Simulation summary

| formula | symmetry | functional | theoretical E$_{gap}$ [eV] | measured |
|---|---|---|---|---|
| CaNi4B | P6/mmm | DFT-r2SCAN | 0.00 | - |
| ordered Mg$_{0.2}$Hg$_{0.4}$Cd$_{0.4}$Se | I$\bar{4}$m2, #119 | DFT-HSE06 | 0.97 | - |
| KInO2 | R-3m | r2SCAN+rVV10 | 2.86 | - |
| YPd$_2$Al | Fm$\bar{3}$m, #225 | DFT-r2SCAN | 0.00 | - |
| LaRuSb$_2$ | P4/nmm, #129 | DFT-HSE06 | 0.00 | - |
| SnBr$_2$F$_2$ | C2/c, #15 | DFT-HSE06 | 3.69 | - |
| Sn2SiSe6 | Ibam | DFT-HSE06 | 1.90 | - |
| SrAg$_2$GeS$_4$ | I222, #23 | DFT-HSE06 | 1.39 | SrAg2GeS4 (tetragonal Ag2BaGeS4 type, I-42m): band gap = 1.73 eV (powder, diffuse reflectance) |